Simulation summary

## NaSbTe2 (11-20) (R-3m, No. 166), t_film = 4.4 Å
PBE0@PBE results
computed smallest direct gap: 2.755 eV
measured: bulk NaSbTe2 (alloy, Fm-3m): band gap = 0.47 eV